Calculations on Sb2SiTe5 (P-1) with r2SCAN+rVV10 yield a mass per unit volume of 5.84 g/cc, an energy relative to the most stable decomposition products of 16 meV atom⁻¹, a cohesive energy of 2.98 eV atom⁻¹ and a Fermi-level density of states of 0.35 per eV per atom. With DFT (r2SCAN), we obtain for Sc2VN3 (P6_3/mmc) a mass per unit volume of 4.94 g/cc and a cohesive energy of 6.34 eV atom⁻¹. Calculations on TcAu2Tl5 (P321) with DFT (r2SCAN) yield a mass per unit volume of 11.91 g/cc, an energy relative to the most stable decomposition products of 72 meV atom⁻¹, a cohesive energy of 2.91 eV atom⁻¹ and a Fermi-level density of states of 0.44 per eV per atom. Calculations on SiO2 (Pn-3m) with DFT (r2SCAN) yield a mass per unit volume of 3.71 g/cc, an energy relative to the most stable decomposition products of 338 meV atom⁻¹ and a cohesive energy of 6.13 eV atom⁻¹. Experiment gives SiO2 (amorphous, quartz glass) a density of 2210 kg/m³ (293 K). Experiment gives SiO2 (phase not stated) a cohesive energy of 1857 kJ/mol (atomisation enthalpy). With DFT (r2SCAN), we obtain for Mn4Co3Ni (P4/mmm) a net spin moment of 0.4 Bohr magnetons per atom. With r2SCAN+U, we obtain for Cu6FeSbO8 (C2/m) a ΔH_f of -1.0 eV atom⁻¹. With DFT (r2SCAN), we obtain for CaNi5H7 (P6_3mc) a ΔH_f of -0.2 eV atom⁻¹. Calculations on PdNbO4 (P2/c) with DFT (r2SCAN) yield a volume per atom of 11 Å³ per atom. With r2SCAN+rVV10, we obtain for clinocervantite (antimony dioxide) (spin-restricted) a calculated bandgap of 2.9 eV. In the lab, SbO2 (Pna21) shows a band gap of 3.26 eV (powder, UV-vis absorption at room temperature). With r2SCAN+rVV10, we obtain for Cr3TeSe2 (P63/mmc) a volume per atom of 20 Å³ per atom. With DFT (r2SCAN), we obtain for the cubic Laves phase LaNi2(210) surface (spin-restricted) a specific surface energy of 1.1 J m⁻². With r2SCAN+rVV10, we obtain for Pt6InTe10 (P6_3/mmc) (spin-restricted) a mass per unit volume of 10.29 g/cc, a cohesive energy of 4.23 eV atom⁻¹ and a Fermi-level density of states of 0.354 per eV per atom. With r2SCAN+rVV10, we obtain for FeAlSb (Ima2) (spin-restricted) a mass per unit volume of 7.21 g/cc, a cohesive energy of 3.68 eV atom⁻¹ and a Fermi-level density of states of 1.191 per eV per atom. Calculations on VMoF7 (Imma) with r2SCAN+U yield a maximum local magnetic moment of 1.55 μB, a magnetization of 0.33 T and an energy of the lowest non-ferromagnetic order relative to the ferromagnetic state of 1 meV per magnetic atom. Calculations on MnSiO3 (R-3) with r2SCAN+U yield a calculated bandgap of 4.2 eV. With r2SCAN+rVV10, we obtain for Bi2PdHfO6 (Pmna) a net spin moment of 0.0 Bohr magnetons per atom.